DFT results

When ScKTe2 [R-3m] is calculated with SevenNet-0+D3(BJ) (machine-learned potential), the incompressibility is 34 GPa.
We ran LDA+SOC on PtMn3As [P-4m2] and found that its magnetic moment is 0.0 μ_B/atom.
We ran r2SCAN meta-GGA on MgCs2H4 [I4/mmm] (-1.2% biaxial strain in the (100) plane) and found that its static dielectric constant ε_0 is 9.
When BeMg4Se2Te3 [Imm2] is calculated with r2SCAN meta-GGA, the CBM effective mass is 0.24 mₑ.
We ran HSE06 hybrid DFT on Hf3VN4 [Pmmm] and found that its magnetic moment is 0.3 μ_B/atom.
We ran PET-OMat-S (machine-learned potential) on TiCo4Ag3 [I4/mmm] and found that its lowest Γ-point phonon frequency excluding acoustic modes (imaginary reported as negative) is 52.61 1/cm.
We ran rVV10 on C3BrN [P21/m] (on the lattice of C3ClN) (remark: doubtful: it relaxed to a cell whose proportions differ from the given one's by over 8%; without LO-TO splitting) and found that its maximum zone-center phonon frequency (no LO-TO splitting) is 2239 1/cm.
We ran N12 on perovskite AlTi3C (remark: without LO-TO splitting) and found that its maximum zone-center phonon frequency (no LO-TO splitting) is 728 1/cm.
When wurtzite CdSe [P63mc] (+2% uniaxial strain along [1-100], other dimensions held) is calculated with M05-2X, the calculated energy band gap is 3.8 eV. Experiment gives unstrained CdSe (hexagonal, P63mc) a band gap of 1.74 eV.
When Ni5Co4 [I4/mmm] is calculated with DFT-LDA, the magnetic moment is 1.0 μ_B/atom.
When Ti3Sc [P63/mmc] is calculated with r2SCAN+SOC, the volume is 19 Å³ per atom.
We ran DFT-LDA on RhMnTe [F-43m] and found that its magnetic moment is 1.3 μ_B/atom.
We ran HSE06 hybrid DFT on VGdO4 [P4/nbm] (-2% uniaxial strain along [110]) and found that its magnetic moment is 1.2 μ_B/atom.
We ran DFT (PBEsol) on Sc2HfPt3 [Immm] (remark: without LO-TO splitting) and found that its maximum zone-center phonon frequency (no LO-TO splitting) is 225 1/cm.
When Ga2ZnRh3 [P4/mmm] is calculated with PET-OMat-S (machine-learned potential), the Voigt–Reuss–Hill shear modulus is 79.94 GPa, the Young's modulus (Voigt–Reuss–Hill average) is 208.0 GPa, the C11 is 282.9 GPa, the C12 is 123.3 GPa, the C13 is 120.5 GPa and the C33 is 274.8 GPa.
When Ba2AuCu [R3m] (+2.4% uniaxial strain along [1-100], other dimensions held) is calculated with HSE06 hybrid DFT, the density of electronic states g(E) within roughly 0.2 eV on either side of the Fermi level is 0.496 states/eV per atom, the mean Fermi speed is 4.086 10⁵ m/s, the elastic strain energy is 3.004 meV/atom and the uniaxial stress σ (positive in tension) is 1.021 GPa.
We ran MACE-MPA-0 (machine-learned potential) on TaLaBa2O6 [R-3] (+0.8% uniaxial strain along [1-100]) (remark: doubtful: the cells may differ in a second way, such as a distortion that only some of them made, so their differences needn't come from the stated change) and found that its lowest Γ-point phonon frequency excluding acoustic modes (imaginary reported as negative) is 58.62 1/cm.
We ran DFT (PBEsol) on Ba2Ga [I4/mmm] and found that its volume is 40 Å³ per atom.
When PbNa2Cl4 [Cmmm] is calculated with DFT (PBEsol), the v_t (polycrystal) is 1.557 km/s and the θ_D from elastic constants is 171.5 K.
When PdLa2Te [R-3m] is calculated with HSE03, the lowest Γ-point phonon frequency excluding acoustic modes (imaginary reported as negative) is 63.25 1/cm.
When SnHgLi2SeTe3 [Cm] (+1.6% uniaxial strain along [010]) is calculated with PET-OMat-S (machine-learned potential), the elastic strain energy is 0.914 meV/atom and the uniaxial stress σ (positive in tension) is 0.560 GPa.
When Ni3Nb2Mg [P4/mmm] (-0.8% biaxial strain in the (001) plane) is calculated with r2SCAN+rVV10, the density of electronic states g(E) within roughly 0.2 eV on either side of the Fermi level is 0.649 states/eV per atom.
We ran PET-MAD-S 1.6 (machine-learned potential) on NbWSiN [Pmm2] and found that its Voigt–Reuss–Hill shear modulus is 125.8 GPa, its Young's modulus (Voigt–Reuss–Hill average) is 320.9 GPa, its Poisson's ratio from the Hill-averaged bulk and shear moduli is 0.276, its longitudinal wave velocity of the polycrystalline aggregate is 6.383 km/s, its v_t (polycrystal) is 3.551 km/s and its θ_D from elastic constants is 497.3 K.
We ran MACE-MPA-0 (machine-learned potential) on Zn2BeMgTe4 [R3m] (-1.6% biaxial strain in the (10-10) plane) (remark: without LO-TO splitting) and found that its maximum zone-center phonon frequency (no LO-TO splitting) is 486 1/cm.
We ran DFT (PBEsol) on CsAsF4 [C2] and found that its unit-cell parameter b is 4.957 Å, its unit-cell parameter c is 6.770 Å, its theoretical density is 3.686 g cm⁻³, its average distance from each atom to its closest neighbor is 2.037 Å and its average bond length from Cs to its 10 closest atoms is 3.235 Å.
We ran DFT (PBEsol) on Al3NP2 [Imm2] (remark: without LO-TO splitting) and found that its maximum zone-center phonon frequency (no LO-TO splitting) is 655 1/cm.
We ran HSE06 hybrid DFT on SrZnO2 [R-3m] (+2.4% biaxial strain in the (0001) plane, other dimensions held) and found that its calculated E_g^dir is 4.326 eV, its elastic strain energy is 6.957 meV/atom and its mean in-plane stress (negative in compression) is 2.505 GPa. In the lab, SrZnO2 (Pnma) shows a band gap of 3.95 eV (nanostructure, optical absorption edge).
We ran r2SCAN meta-GGA on MoMgN2 [P63/mmc] (remark: without LO-TO splitting) and found that its maximum zone-center phonon frequency (no LO-TO splitting) is 794 1/cm.
We ran PET-OMat-S+D3(BJ) (machine-learned potential) on CaBaPBr [R3m] and found that its formation energy from the elements is -1.7 eV atom⁻¹.
We ran r2SCAN meta-GGA on NaH2N [C2] and found that its calculated E_g^dir is 2.426 eV.
We ran r2SCAN meta-GGA on Cd2CaCs2Se4 [C2/m] (-3% biaxial strain in the (010) plane) and found that its longest Cd bond length in the first coordination shell is 2.757 Å and its out-of-plane strain normal to (010) is 2.064 %.
We ran DFT (PBEsol) on B5N3PAs [Imm2] (+3% biaxial strain in the (100) plane) and found that its volume is 9 Å³ per atom.